DFT results

CZTS (space group I$\bar{4}$), -0.8% [001] uniaxial strain by PBE => mean atomic volume 20.4 Å³ per atom [observed: unstrained Cu2ZnSnS4 (I-4): volume = 20.02 Å³/atom (293 K, diffraction)]
BaSrFeBiO6 (space group F-43m) by PBEsol => mean atomic volume 13.7 Å³ per atom
RuNi$_5$Cu (space group P$\bar{6}$m2) by PBE => mean atomic volume 11.6 Å³ per atom
PtNiSi$_2$ (space group Pmn2$_1$), Pm atomic arrangement with 100% mixed pairs by PBE => mean atomic volume 13.9 Å³ per atom